Task: estimate the DFT-PBEsol result for KNaGa2Te4 (I422) (+2% uniaxial strain along [110]).
Answer: lowest optical-branch frequency at the BZ center (negative for an imaginary mode) 46.43 cm-1

Task: estimate the MACE-MPA-0 (machine-learned potential) result for monoclinic Mg3Zn5Te8 (Pm).
Answer: lowest optical-branch frequency at the BZ center (negative for an imaginary mode) 39.42 cm-1

Q: What does PET-MAD-S 1.6 (machine-learned potential) give for monoclinic LiPSe2 (Cm)?
A: The lowest optical-branch frequency at the BZ center (negative for an imaginary mode) is -72.64 cm-1.

Task: estimate the DFT-PBEsol result for trigonal selenium (remark: doubtful: it relaxed to a cell whose proportions differ from the given one's by over 8%).
Answer: lowest optical-branch frequency at the BZ center (negative for an imaginary mode) 127.4 cm-1

Q: What does PET-OMat-S (machine-learned potential) give for hexagonal HfMn5O6 (P-6) (remark: not the ground state)?
A: The lowest optical-branch frequency at the BZ center (negative for an imaginary mode) is 85.67 cm-1.

Task: estimate the PET-OMat-S (machine-learned potential) result for tetragonal K2Ag2SeTe (P4mm) (+1% biaxial strain in the (001) plane).
Answer: lowest optical-branch frequency at the BZ center (negative for an imaginary mode) 19.45 cm-1

Task: estimate the MACE-MPA-0 (machine-learned potential) result for ZnSiN2 (R3m) (+1.5% biaxial strain in the (0001) plane, other dimensions held).
Answer: lowest optical-branch frequency at the BZ center (negative for an imaginary mode) 156.0 cm-1

Task: estimate the DFT-PBEsol result for 4H-silicon carbide (-3% uniaxial strain along [0001]).
Answer: lowest optical-branch frequency at the BZ center (negative for an imaginary mode) 188.3 cm-1 and average high-frequency dielectric constant 7.105
As measured, unstrained SiC (4H, P63mc) has an electronic permittivity of 6.78 (along c).

Task: estimate the DFT-PBEsol result for hexagonal Ge3Si (P-6m2) (-1.5% uniaxial strain along [0001]).
Answer: lowest optical-branch frequency at the BZ center (negative for an imaginary mode) 47.99 cm-1

Task: estimate the DFT-PBEsol result for MoAl2 (I4/mmm).
Answer: lowest optical-branch frequency at the BZ center (negative for an imaginary mode) 245.8 cm-1

Q: What does DFT-PBEsol give for orthorhombic Mg3SeTe2 (Imm2) (+0.75% biaxial strain in the (010) plane)?
A: The lowest optical-branch frequency at the BZ center (negative for an imaginary mode) is 49.16 cm-1.

Q: What does PET-MAD-S 1.6 (machine-learned potential) give for SnSi3 (Fmm2) (+2% uniaxial strain along [001])?
A: The lowest optical-branch frequency at the BZ center (negative for an imaginary mode) is 113.3 cm-1.

Task: estimate the r2SCAN+D3(BJ) result for NbOBr3 (C2/m) (on the lattice of PaOBr3).
Answer: lowest optical-branch frequency at the BZ center (negative for an imaginary mode) 13.92 cm-1

Task: estimate the SevenNet-l3i5 (machine-learned potential) result for tetragonal Pb2SnZrO6 (P4/mmm).
Answer: lowest optical-branch frequency at the BZ center (negative for an imaginary mode) -154.1 cm-1

Task: estimate the DFT-PBEsol result for cubic AlGa3P4 (P-43m) (+3% biaxial strain in the (001) plane).
Answer: lowest optical-branch frequency at the BZ center (negative for an imaginary mode) 97.45 cm-1

Q: What does DFT-PBEsol give for cubic Sn2HfZrO6 (Fm-3m)?
A: The lowest optical-branch frequency at the BZ center (negative for an imaginary mode) is -200.9 cm-1.

Task: estimate the MACE-MPA-0 (machine-learned potential) result for trigonal Al3SbAs2 (P3m1) (-3% biaxial strain in the (0001) plane).
Answer: lowest optical-branch frequency at the BZ center (negative for an imaginary mode) 55.83 cm-1

Q: What does MACE-MPA-0 (machine-learned potential) give for tetragonal Sn2Pb3Ge5 (I-4m2)?
A: The lowest optical-branch frequency at the BZ center (negative for an imaginary mode) is 27.43 cm-1.

Task: estimate the DFT-PBEsol result for rhombohedral ZrMoN2 (R-3m).
Answer: lowest optical-branch frequency at the BZ center (negative for an imaginary mode) 126.7 cm-1

Q: What does SevenNet-l3i5 (machine-learned potential) give for monoclinic Mg2Cd3Co3O8 (Pm) (remark: not the ground state)?
A: The lowest optical-branch frequency at the BZ center (negative for an imaginary mode) is 44.64 cm-1.

Task: estimate the MACE-MPA-0+D3(BJ) (machine-learned potential) result for rhombohedral GaAl6Sb7 (R3m).
Answer: lowest optical-branch frequency at the BZ center (negative for an imaginary mode) 27.43 cm-1

Task: estimate the DFT-PBE result for rosiaite (lead metaantimonate) (at 4.5 GPa).
Answer: lowest optical-branch frequency at the BZ center (negative for an imaginary mode) 86.10 cm-1, average high-frequency dielectric constant 4.506, isotropically averaged refractive index n(λ → ∞) 2.123 and birefringence Δn (n_e − n_o) -0.054
Experiment gives PbSb2O6 (P-31m) at ambient pressure a refractive index of 1.92 (at 589 nm, along c, immersion in Cargille liquids).

Task: estimate the PET-OMat-S (machine-learned potential) result for PdVGeSi (Pm).
Answer: lowest optical-branch frequency at the BZ center (negative for an imaginary mode) 104.9 cm-1

Q: What does DFT-PBEsol give for orthorhombic TiTaAl2 (Pmmm) (at 6 GPa)?
A: The lowest optical-branch frequency at the BZ center (negative for an imaginary mode) is 96.39 cm-1.

Q: What does PBE+D3(BJ) give for CaTiO2Cl2 (Pmm2)?
A: The lowest optical-branch frequency at the BZ center (negative for an imaginary mode) is -211.1 cm-1.

Q: What does DFT-PBEsol give for anatase-type zirconium dioxide (I41/amd) (-0.5% uniaxial strain along [001])?
A: The lowest optical-branch frequency at the BZ center (negative for an imaginary mode) is 128.8 cm-1, the average high-frequency dielectric constant is 4.479, the isotropically averaged refractive index n(λ → ∞) is 2.116 and the birefringence Δn (n_e − n_o) is -0.050.
In experiments on unstrained ZrO2 (phase not stated), the refractive index is 2.2 (average index) and the size of the birefringence is 0.07. In experiments on unstrained ZrO2 (tetragonal, P42/nmc), the electronic permittivity is 4.9 (average over directions).

Task: estimate the DFT-r2SCAN result for tetragonal tantalum digermanide (I4/mmm).
Answer: lowest optical-branch frequency at the BZ center (negative for an imaginary mode) 163.1 cm-1

Task: estimate the PBE+D3(BJ) result for InGa3Se3S (P3m1).
Answer: lowest optical-branch frequency at the BZ center (negative for an imaginary mode) 18.96 cm-1

Task: estimate the DFT-PBEsol result for SrCaHf2O6 (Fm-3m).
Answer: lowest optical-branch frequency at the BZ center (negative for an imaginary mode) -211.6 cm-1

Task: estimate the DFT-PBE result for trigonal LaBiSc2O6 (P-3m1).
Answer: lowest optical-branch frequency at the BZ center (negative for an imaginary mode) 31.55 cm-1

Q: What does DFT-PBE give for hexagonal tin monoselenide (P63/mmc)?
A: The lowest optical-branch frequency at the BZ center (negative for an imaginary mode) is -68.08 cm-1.

Task: estimate the MACE-MPA-0 (machine-learned potential) result for TiAu2 (I4/mmm).
Answer: lowest optical-branch frequency at the BZ center (negative for an imaginary mode) 113.9 cm-1